DFT results

| formula | space group | theory | cell volume per atom [Å³ per atom] | experiment |
|---|---|---|---|---|
| AuIrSe4 | P2/m, no. 10 | r2SCAN+rVV10 | 22 | - |
| Rb16Li7CuAl8H48 | C2/m, no. 12 | r2SCANh | 14 | - |
| LiTa3O8 | P2 | r2SCAN meta-GGA | 11 | LiTa3O8 (C2/c): volume 11.41 Å³/atom (diffraction) |
| Ag2SnTe3 | Cc, no. 9 | r2SCAN+rVV10 | 33 | - |